formula & space group & system & method & remark & result & experiment \\
\hline
α-germanium monosulfide & - & freestanding sheet, 3 layers & DFT-LDA & - & E$_{vac}$ − E$_{VBM}$ 4.8 eV & GeS (orthorhombic (GeS-type, Pnma)): ionisation energy 5.7 eV (photoemission) \\
orthorhombic antimony triselenide & - & freestanding sheet, 1 layer & rVV10 & - & mean nearest-neighbour distance 2.751 Å; distance between the outermost atomic planes 6.328 Å; a 4.074 Å; b-axis lattice constant 10.06 Å & - \\
Ga$_{2}$AlSb$_{3}$ (100) surface & No. 44 & 8.7 Å film & PBEsol+D3(BJ) & - & E$_{vac}$ − E$_{VBM}$ 4.6 eV & - \\
SrGaAl$_{2}$As & No. 156 & cadmium incorporated on the gallium sublattice (CdGa), 1 in 6 & GGA-PBEsol & doubtful: two programs disagree under PBEsol & ΔE$_{sub}$ 1.1 eV & - \\